Crystal  Symmetry  System  Functional  Remark  Result  experiment
rocksalt SnS  -  -  DFT (PBEsol)  -  shear modulus (Hill average) 33.25 GPa; Young's modulus (Hill average) 84.33 GPa; elastic constant C11 152.9 GPa; elastic constant C12 14.50 GPa; elastic constant C44 19.36 GPa; Poisson's ratio (Hill average) 0.268  SnS (Pnma): shear modulus 14.5 GPa (ultrasonic pulse echo), Young's modulus 39.6 GPa (ultrasonic pulse echo), Poisson's ratio 0.251 (polycrystal, 97% dense, ultrasonic longitudinal and transverse speeds)
SiGe  P6_3/mmc  -  PET-OMat-S (machine-learned potential)  -  shear modulus (Hill average) 14.36 GPa; Young's modulus (Hill average) 39.84 GPa; energy relative to the R3 structure 362.6 meV/atom  -
hcp Ag  P63/mmc  started as hcp  PET-OMAD-S (machine-learned potential)  -  shear modulus (Hill average) 40.89 GPa; Young's modulus (Hill average) 109.6 GPa; energy relative to the fcc structure 6.94 meV/atom; Poisson's ratio (Hill average) 0.341; longitudinal speed of sound in a polycrystal 3.966 km/s; transverse speed of sound in a polycrystal 1.949 km/s  Ag (Fm-3m): shear modulus 28.6 GPa, Young's modulus 82.7 GPa (293 K, isotropic aggregate), transverse speed of sound 1590 m/s, or 1.59 km/s (from measured elastic properties); Ag (fcc, Fm-3m): Poisson's ratio 0.37; Ag (phase not stated): longitudinal speed of sound 3.65 km/s (bulk (plate) velocity)
Zr3Nb3SnSb  R3  -  PET-OMat-S (machine-learned potential)  -  shear modulus (Hill average) 26.88 GPa; Young's modulus (Hill average) 74.66 GPa; elastic constant C11 152.1 GPa; elastic constant C12 90.38 GPa; elastic constant C13 100.1 GPa; elastic constant C33 125.3 GPa  -
Ga2AlSb3  P3m1  -  PET-MAD-S 1.6 (machine-learned potential)  -  shear modulus (Hill average) 27.33 GPa; Young's modulus (Hill average) 69.27 GPa; elastic constant C11 91.60 GPa; elastic constant C12 31.20 GPa; elastic constant C13 25.78 GPa; elastic constant C33 97.64 GPa  -
MgZnO2  R-3m  -  DFT (PBEsol)  -  shear modulus (Hill average) 85.97 GPa; Young's modulus (Hill average) 221.3 GPa; energy relative to the Cm structure -1.03 meV/atom  -
alpha-Sn  Fd-3m  -  GFN1-xTB (tight binding)  -  shear modulus (Hill average) 17.07 GPa; Young's modulus (Hill average) 46.70 GPa; elastic constant C11 74.56 GPa; elastic constant C12 50.91 GPa; elastic constant C44 21.84 GPa; Poisson's ratio (Hill average) 0.368  C11 69 GPa (inelastic neutron scattering), C12 29.3 GPa (semiconducting form), C44 36 GPa (gray tin (α), single crystal); Sn (beta (white tin), I41/amd): Poisson's ratio 0.33; Sn (body-centred tetragonal, I41/amd): Young's modulus 55 GPa; Sn (β (tetragonal), I41/amd): shear modulus 20.6 GPa
B2AlSb3  C222_1  -  PET-OMAD-S+D3(BJ) (machine-learned potential)  -  shear modulus (Hill average) 48.56 GPa; Young's modulus (Hill average) 121.8 GPa; Poisson's ratio (Hill average) 0.254; Vickers hardness (empirical estimate) 7.332 GPa; longitudinal speed of sound in a polycrystal 5.148 km/s; transverse speed of sound in a polycrystal 2.955 km/s  -
Co2FeIn  P4/mmm  -  MACE-MPA-0 (machine-learned potential)  -  shear modulus (Hill average) 73.37 GPa; Young's modulus (Hill average) 188.6 GPa; elastic constant C11 239.1 GPa; elastic constant C12 110.8 GPa; elastic constant C13 121.2 GPa; elastic constant C33 159.6 GPa  -
marcasite-type RuP2  Pnnm  -  PET-MAD-S 1.6 (machine-learned potential)  -  shear modulus (Hill average) 122.0 GPa; Young's modulus (Hill average) 281.5 GPa; Poisson's ratio (Hill average) 0.153; longitudinal speed of sound in a polycrystal 6.954 km/s; transverse speed of sound in a polycrystal 4.450 km/s; elastic Debye temperature 595.0 K  -
Mn2BiAs  P-6m2  -  SevenNet-l3i5 (machine-learned potential)  -  shear modulus (Hill average) 27.32 GPa; Young's modulus (Hill average) 71.70 GPa; elastic constant C11 89.81 GPa; elastic constant C12 55.63 GPa; elastic constant C13 48.77 GPa; elastic constant C33 88.01 GPa  -
cubic PbTiO3  Pm-3m  started as Pm-3m  DFT (PBE)  -  shear modulus (Hill average) 91.02 GPa; Young's modulus (Hill average) 232.2 GPa; energy relative to the P4mm structure 41.08 meV/atom; Poisson's ratio (Hill average) 0.276; longitudinal speed of sound in a polycrystal 6.042 km/s  PbTiO3 (P4mm): Young's modulus 81 GPa (298 K); PbTiO3 (perovskite, P4mm): Poisson's ratio 0.2 (ceramic, approximate)
NaLiCu2Se2  P4mm  -  WC  -  shear modulus (Hill average) 20.08 GPa; Young's modulus (Hill average) 51.90 GPa; elastic constant C11 99.17 GPa; elastic constant C12 10.04 GPa; elastic constant C13 29.36 GPa  -
Zr4NbN5  I4/mmm  -  MACE-MPA-0 (machine-learned potential)  -  shear modulus (Hill average) 112.9 GPa; Young's modulus (Hill average) 296.3 GPa; elastic constant C11 418.0 GPa; elastic constant C12 236.0 GPa; elastic constant C13 149.0 GPa; elastic constant C33 465.8 GPa  -
TiRu3O8  C2/m  -  MACE-MPA-0 (machine-learned potential)  -  shear modulus (Hill average) 64.21 GPa; Young's modulus (Hill average) 175.2 GPa; Poisson's ratio (Hill average) 0.364; longitudinal speed of sound in a polycrystal 7.037 km/s; transverse speed of sound in a polycrystal 3.252 km/s; elastic Debye temperature 491.6 K  -
TiRuTe  F-43m  at the lattice parameters of TiFeTe  DFT (PBEsol)  -  shear modulus (Hill average) 71.52 GPa; Young's modulus (Hill average) 197.7 GPa; elastic constant C11 375.2 GPa; elastic constant C12 230.7 GPa; elastic constant C44 71.05 GPa  -
AuAg3In  R3m  -  SevenNet-l3i5 (machine-learned potential)  -  shear modulus (Hill average) 7.63 GPa; Young's modulus (Hill average) 22.15 GPa; elastic constant C11 86.09 GPa; elastic constant C12 77.18 GPa; elastic constant C13 65.54 GPa; elastic constant C33 106.6 GPa  -
In5GaP2Sb4  Cm  -  PET-MAD-S 1.6+D3(BJ) (machine-learned potential)  -  shear modulus (Hill average) 24.00 GPa; Young's modulus (Hill average) 62.25 GPa; Poisson's ratio (Hill average) 0.297; Vickers hardness (empirical estimate) 3.624 GPa; longitudinal speed of sound in a polycrystal 3.896 km/s; transverse speed of sound in a polycrystal 2.095 km/s  -
InGaPSb  Pmm2  -  DFT-LDA  -  shear modulus (Hill average) 32.19 GPa; Young's modulus (Hill average) 82.27 GPa; Poisson's ratio (Hill average) 0.278; Vickers hardness (empirical estimate) 4.860 GPa; longitudinal speed of sound in a polycrystal 4.428 km/s; transverse speed of sound in a polycrystal 2.456 km/s  -
Hg4GaVO8  F222  -  PET-OMAD-S+D3(BJ) (machine-learned potential)  -  shear modulus (Hill average) 17.01 GPa; Young's modulus (Hill average) 47.51 GPa; Poisson's ratio (Hill average) 0.396; longitudinal speed of sound in a polycrystal 3.348 km/s; transverse speed of sound in a polycrystal 1.389 km/s; elastic Debye temperature 193.5 K  -
SnCO4  I-4  -  MACE-MPA-0+D3(BJ) (machine-learned potential)  -  shear modulus (Hill average) 12.95 GPa; Young's modulus (Hill average) 34.74 GPa; elastic constant C11 80.56 GPa; elastic constant C12 12.92 GPa; elastic constant C13 30.24 GPa; elastic constant C33 36.16 GPa  -
wurtzite SiC  -  -  optB88-vdW  -  shear modulus (Hill average) 188.2 GPa; Young's modulus (Hill average) 435.6 GPa; elastic constant C11 497.0 GPa; elastic constant C12 97.77 GPa; elastic constant C13 44.27 GPa  SiC (phase not stated): shear modulus 192 GPa, Young's modulus 480 GPa (whisker)
FePdPtNi  Pmmm  -  EAM (force field)  -  shear modulus (Hill average) 52.18 GPa; Young's modulus (Hill average) 143.7 GPa  -
MgGeO3 ilmenite  -  -  PBE+D3(BJ)  -  shear modulus (Hill average) 94.67 GPa; Young's modulus (Hill average) 237.8 GPa; elastic constant C11 335.4 GPa; elastic constant C12 125.4 GPa; elastic constant C13 72.33 GPa  -
NbC  P6_3/mmc  -  PET-OMAD-S (machine-learned potential)  -  shear modulus (Hill average) 148.1 GPa; Young's modulus (Hill average) 378.7 GPa; elastic constant C11 508.8 GPa; elastic constant C12 165.8 GPa; elastic constant C13 162.3 GPa; elastic constant C33 567.5 GPa  NbC (B1, Fm-3m): shear modulus 188 GPa (300 K); NbC (Fm-3m): Young's modulus 580 GPa
K2Ca2AsP  P4mm  -  DFT (PBE)  -  shear modulus (Hill average) 10.91 GPa; Young's modulus (Hill average) 28.30 GPa; elastic constant C11 48.11 GPa; elastic constant C12 3.63 GPa; elastic constant C13 16.95 GPa  -
WMoO4  P2/c  -  MACE-MPA-0 (machine-learned potential)  doubtful: it relaxed to a cell whose proportions differ from the given one's by over 8%  shear modulus (Hill average) 51.63 GPa; Young's modulus (Hill average) 141.5 GPa; Poisson's ratio (Hill average) 0.370; longitudinal speed of sound in a polycrystal 5.722 km/s; transverse speed of sound in a polycrystal 2.598 km/s; elastic Debye temperature 376.4 K  -
In2AlN3  Immm  -  SevenNet-l3i5+D3(BJ) (machine-learned potential)  -  shear modulus (Hill average) 94.57 GPa; Young's modulus (Hill average) 246.6 GPa  -
TiV2NbO8  Pm  -  PET-OMat-S (machine-learned potential)  -  shear modulus (Hill average) 22.96 GPa; Young's modulus (Hill average) 64.08 GPa; Poisson's ratio (Hill average) 0.395; longitudinal speed of sound in a polycrystal 6.811 km/s; transverse speed of sound in a polycrystal 2.833 km/s; elastic Debye temperature 364.6 K  -
Au2TiMoO6  P4/mmm  -  DFT (PBE)  -  shear modulus (Hill average) 47.89 GPa; Young's modulus (Hill average) 132.0 GPa; elastic constant C11 310.0 GPa; elastic constant C12 126.2 GPa; elastic constant C13 121.0 GPa; elastic constant C33 267.1 GPa  -
PbSnO3  Cmcm  -  r2SCAN+rVV10  -  shear modulus (Hill average) 52.27 GPa; Young's modulus (Hill average) 134.6 GPa; Poisson's ratio (Hill average) 0.288  -
austenite (Fe)  -  -  SevenNet-l3i5 (machine-learned potential)  not the ground state  shear modulus (Hill average) 68.81 GPa; Young's modulus (Hill average) 173.9 GPa; elastic constant C11 139.4 GPa; elastic constant C12 114.5 GPa; elastic constant C44 174.3 GPa; Poisson's ratio (Hill average) 0.264  Young's modulus 120 GPa (austenite (fcc), 1185 K, dynamic technique), C11 154 GPa (γ (fcc), single crystal, 1428 K, adiabatic, approximate), C12 122 GPa (γ (fcc), single crystal, 1428 K, adiabatic, approximate), C44 77 GPa (fcc, 1428 K); Fe (bcc, Im-3m): shear modulus 83 GPa; Fe (α, Im-3m): Poisson's ratio 0.28 (293 K)